With PBE+D3(BJ), we obtain for Au2Hg6SO3 (Pmm2, #25) a density of 11.28 g/cm³, a mean distance to the nearest neighbour of 2.247 Å, a lattice constant a of 6.563 Å, a lattice constant b of 7.731 Å, a lattice constant c of 4.867 Å and a mean distance from O to its 2 nearest neighbours of 2.070 Å.
Calculations on the point defect Si_Al in In2GaAlAs4 (I-4, #82) (1-in-4 replacement) with DFT (PBEsol) (remark: doubtful) yield a substitution energy of 1.43 eV.
Calculations on the point defect Vac_Hf^{×} in ScHf2C3 (P-3m1, #164) (24-atom simulation cell, with respect to the elemental phases) with PET-OMAD-S (machine-learned potential) yield a formation energy of 9.80 eV.
Calculations on rock-salt sodium hydride with PBEsol+D3 yield a bulk modulus of 23 GPa. Experiment gives it a bulk modulus of 19.4 GPa (powder, high-pressure X-ray diffraction).
Calculations on the (110) surface of CoNiSi2 (Pmm2) (6.5 Å film) with r2SCAN+rVV10 (remark: doubtful: it includes the strain energy of another functional's geometry) yield a surface energy of 1.65 J/m2.
Calculations on a neutral N vacancy (next to 3 Cr and 3 Hf) in HfZrCrN3 (P3m1) (36-atom cell) with DFT (PBE) yield a mean outward shift of the defect site's first shell of neighbours of 0.027 Å and a largest shift of a host atom of 0.057 Å.
Calculations on WTaS2Se2 (P-6m2, #187) with DFT-LDA (remark: doubtful) yield a density of states within about 0.4 eV of the Fermi level of 0.382 states/eV per atom.
With DFT (PBEsol), we obtain for PtPd2Bi3 (R-3c, #167) a volume of 22.3 Å³/atom.
Calculations on MnZnS2 (P4/mmm, #123) with PET-OMat-S (machine-learned potential) yield a formation energy of -0.52 eV/atom.
Calculations on the (100) surface of CdHg4S5 (Imm2) (6.2 Å film) with r2SCAN meta-GGA yield an electron affinity of 4.51 eV.
Calculations on the (11-20) surface of LaHg2 (P6/mmm) (5.0 Å film) with DFT (PBEsol) yield a density of states within about 0.2 eV of the Fermi level of 1.386 states/eV per atom.
Calculations on Sn2SiGeO8 (Immm, #71) with DFT-LDA yield a mean distance from Si to its 6 nearest neighbours of 1.820 Å.